DFT results

Formula; Symmetry; System; Method; Remark; Result; expt.
alpha-Zn3P2; P42/nmc; -1% biaxial strain in the (001) plane; revPBE0; -; calculated band gap 1.83 eV; unstrained Zn3P2 (tetragonal, P42/nmc): band gap 1.5 eV (direct)
Ca2MgHg4Ga3; P-4m2; on the lattice of Ca2MgAu4Ga3; GGA-PBEsol; -; calculated band gap 0.00 eV; -
HfZr3Si8; Pm; -; PET-MAD-S 1.6 (machine-learned potential); -; energy relative to the Cm order -0.286 meV/atom; -
Sn2PtSe6; P-3m1; -; vdW-DF-C09; doubtful: it relaxed to a cell whose proportions differ from the given one's by over 8%; energy of formation -0.36 eV per atom; -
VNi3Se4; Ima2; -; PET-OMat-S (machine-learned potential); -; bulk modulus 39 GPa; -
TlGeSbBr6; P312; -; GGA-PBEsol; -; energy of formation -0.78 eV per atom; -
MgZnBiSbN4; Pc; -; GGA-PBEsol; -; "onset of strong absorption (10 per μm) 1.622 eV; reflectance at 589 nm 30.97 %; refractive index at 589 nm 2.693; extinction coefficient at 589 nm 1.402; refractive index at 193 nm 2.080; extinction coefficient at 193 nm 1.667"; -
C28H26N4S4; P-1; at 4.5 GPa; HSE06+D3(BJ); doubtful: the cell isn't fully relaxed; volume 8.3 Å³ per atom; C28H26N4S4 (P-1) at ambient pressure: volume 10.55 Å³/atom (133 K, diffraction)
Ba3Mg2Cu2Bi4; P-3m1; +2% biaxial strain in the (0001) plane; B1WC; doubtful: the run may have ended in a false, metastable or unconverged electronic or spin state; calculated smallest direct gap 0.302 eV; -
Zr2PtNiSi4; Pm; +3% biaxial strain in the (100) plane; GGA-PBEsol; -; volume 16.0 Å³ per atom; -
Sc4Au3Cu; P4/mmm; -; MACE-MPA-0 (machine-learned potential); -; "shear modulus (Hill average) 39.75 GPa; Young's modulus (Hill average) 102.8 GPa; elastic constant C11 124.1 GPa; elastic constant C12 60.25 GPa; elastic constant C13 62.70 GPa; elastic constant C33 126.1 GPa"; -
Co6Ru; C2/m; -; r²SCAN; -; "density 9.450 g/cm³; mean distance to the nearest neighbour 2.480 Å; lattice constant a 8.390 Å; lattice constant b 2.537 Å; lattice constant c 7.537 Å; β of the conventional cell 95.28 °"; -
MgRuCo2C; P4/mmm; -; PBEsol+SOC; -; net moment 0.36 μB per atom; -
In2PAs; P-4m2; -; GFN1-xTB (tight binding); -; bulk modulus 60 GPa; -
MgHg2ZnTe4; R3m; -; HSE; -; calculated band gap 0.93 eV; -
B6As; R-3m; -; GGA-PBEsol; -; "lowest optical phonon at the zone centre (negative if imaginary) 223.0 cm⁻¹; mean electronic relative permittivity 7.751; long-wavelength refractive index (mean over directions) 2.784; birefringence (extraordinary less ordinary index) 0.041"; -